First-principles data

Crystal	System	Functional	Result	measured
ε-GaSe	sheet, 2-layer-thick film	r²SCAN+rVV10	ionisation energy 5.73 eV	GaSe (P-6m2): ionisation energy = 5.4 eV (ultraviolet photoemission in ultrahigh vacuum)
Co	(0001) film, around 14 angstroms thick, outermost cobalt swapped out for iridium	LDA (VWN)	net magnetic moment μ 1.20 μ_B/atom	-